[PET-OMat-S (machine-learned potential)] Hg2MgSTe2 (#119): average volume per atom = 32.6 Å³ per atom
[HSE] Cd2Be4Se3Te3 (P3m1), +1.6% biaxial strain in the (0001) plane: average volume per atom = 24.0 Å³ per atom
[MACE-MPA-0 (machine-learned potential)] MnFe5PtCo (Amm2): average volume per atom = 12.5 Å³ per atom
[r²SCAN] MnCoAl (#107) (remark: doubtful: it relaxed to a cell whose proportions differ from the given one's by over 8%): average volume per atom = 12.9 Å³ per atom
[rev-vdW-DF2] ordered Hf0.5Zr0.5S1.25Te0.75 (#6), -1.2% uniaxial strain along [001]: average volume per atom = 25.4 Å³ per atom
[PET-OMat-S (machine-learned potential)] Cs2H2SSe (#2): average volume per atom = 34.1 Å³ per atom
[optPBE-vdW] Bi4Se3 (#12): average volume per atom = 32.9 Å³ per atom; vs expt.: Bi4Se3 (R-3m): volume = 30.08 Å³/atom (diffraction)
[r²SCAN] MgTcF6 (#148), at 5 GPa: average volume per atom = 11.2 Å³ per atom
[PBEsol+D3(BJ)] Pu2Pd2In (P4/mbm) (remark: not the ground state): average volume per atom = 20.4 Å³ per atom
[r²SCAN] Ga3Al4P6As (#160), +3.6% biaxial strain in the (0001) plane: average volume per atom = 21.9 Å³ per atom
[MS0] Hf3IrAu2Al3 (#189), at 12 GPa: average volume per atom = 16.4 Å³ per atom
[PET-OMAD-S+D3(BJ) (machine-learned potential)] Li2TiI6 (P-31m): average volume per atom = 28.2 Å³ per atom
[r2SCAN+rVV10+SOC] C10H10Cl4N2Pt (#12), at 1.5 GPa: average volume per atom = 10.7 Å³ per atom; vs expt.: C10H10Cl4N2Pt (C2/m) at ambient pressure: volume = 11.74 Å³/atom (173 K, diffraction)
[MACE-MPA-0+D3(BJ) (machine-learned potential)] Pb3Ti2O5F4 (#139), at 16 GPa: average volume per atom = 11.7 Å³ per atom
[r²SCAN] Pb6Zn4Se4TeS5 (Pm): average volume per atom = 26.4 Å³ per atom
[HSE] ordered Ga0.125Al0.875P0.25As0.75 (#6): average volume per atom = 22.2 Å³ per atom
[GGA-PBEsol] ordered Mg0.5Zn0.5Sc2Se4 (#216), -0.5% biaxial strain in the (001) plane: average volume per atom = 23.6 Å³ per atom
[r²SCAN] NiAgPd2Sn2 (#156): average volume per atom = 16.6 Å³ per atom
[r²SCAN] Au2Pb3 (#194): average volume per atom = 27.1 Å³ per atom
[rMS-RPBEl] Au4Sn2BiSb (#119): average volume per atom = 23.5 Å³ per atom
[r²SCAN] hcp copper, +1.5% biaxial strain in the (0001) plane: average volume per atom = 11.7 Å³ per atom; vs expt.: unstrained Cu (Fm-3m): volume = 11.60 Å³/atom (diffraction)
[GGA-PBEsol] HfSi2 (P6222): average volume per atom = 15.8 Å³ per atom; vs expt.: HfSi2 (Cmcm): volume = 16.23 Å³/atom (diffraction)
[r²SCAN] InP (Pm-3m): average volume per atom = 20.1 Å³ per atom; vs expt.: InP (F-43m): volume = 25.03 Å³/atom (diffraction)
[SevenNet-0 (machine-learned potential)] MgIn2Se2Te2 (#5), -3.6% biaxial strain in the (001) plane: average volume per atom = 31.9 Å³ per atom
[PET-OMat-S (machine-learned potential)] tantalum arsenide (#109), -1% uniaxial strain along [100]: average volume per atom = 17.6 Å³ per atom
[LDA] TiMoCN (#160), at 6 GPa: average volume per atom = 9.5 Å³ per atom
[GGA-PBEsol] tin dioxide (#227): average volume per atom = 15.0 Å³ per atom; vs expt.: SnO2 (P42/mnm): volume = 11.91 Å³/atom (diffraction)
[GGA-PBEsol] Ga2Al2B3As7 (#160): average volume per atom = 18.7 Å³ per atom
[r2SCAN+D3(BJ)] TaPt2Se3Te3 (#8), at 4 GPa: average volume per atom = 22.6 Å³ per atom
[r²SCAN] HgGaTe2 (#140): average volume per atom = 29.3 Å³ per atom
[GGA-PBEsol] zinc telluride (#181), -3.6% biaxial strain in the (11-20) plane: average volume per atom = 24.1 Å³ per atom; vs expt.: unstrained ZnTe (F-43m): volume = 28.22 Å³/atom (diffraction)
[r2SCAN+rVV10] sulfur (#139), at 2 GPa: average volume per atom = 20.7 Å³ per atom; vs expt.: S (Fddd) at ambient pressure: volume = 25.52 Å³/atom (diffraction)